ordered HgSe0.75S0.25 (Amm2), external pressure of 4 GPa
functional: r2SCAN
volume: 27.9 Å^3/atom

ScTiN (P-6m2)
functional: PET-OMat-S (machine-learned potential)
volume: 14.1 Å^3/atom

Sr2SeH2 (P-3m1)
functional: HSE06
volume: 22.6 Å^3/atom

TaSi (P-6m2)
functional: LDA
volume: 15.5 Å^3/atom

Hf3N (R-3c)
functional: PET-MAD-S 1.6 (machine-learned potential)
volume: 17.1 Å^3/atom

AgGaSeTe (Cc)
functional: PBEsol+D3
remark: doubtful: this method may have relaxed the cell to another structure than the given one
volume: 26.6 Å^3/atom

RbHS (Cmcm)
functional: SevenNet-l3i5 (machine-learned potential)
volume: 27.7 Å^3/atom

Ru2Al3 (I4/mmm), -3% biaxial strain in the (110) plane
functional: PET-MAD-S 1.6 (machine-learned potential)
volume: 13.0 Å^3/atom

Ga3AlP3Sb (R3m)
functional: HISS
volume: 22.0 Å^3/atom

KBiSe2 (R3m), at 4.5 GPa
functional: r2SCAN
volume: 27.9 Å^3/atom
lab value: KBiSe2 (R-3m) at ambient pressure: volume 30.22 Å³/atom (298 K, diffraction)

Na2H2S (C2/c)
functional: LDA
volume: 13.6 Å^3/atom

ZrPt2Zn (Fm-3m)
functional: HSEsol
volume: 16.2 Å^3/atom

Ti2WAl (Fm-3m)
functional: rev-vdW-DF2
volume: 15.9 Å^3/atom

Zr2PtS6 (P-3m1), uniaxial [1-100] strain of +1%
functional: r2SCAN+D3(BJ)
volume: 21.4 Å^3/atom

CaYAu2Zn2 (C2/m)
functional: HSEsol
volume: 21.2 Å^3/atom

La2Pd2GeAs (P-6m2)
functional: rev-vdW-DF2
volume: 23.0 Å^3/atom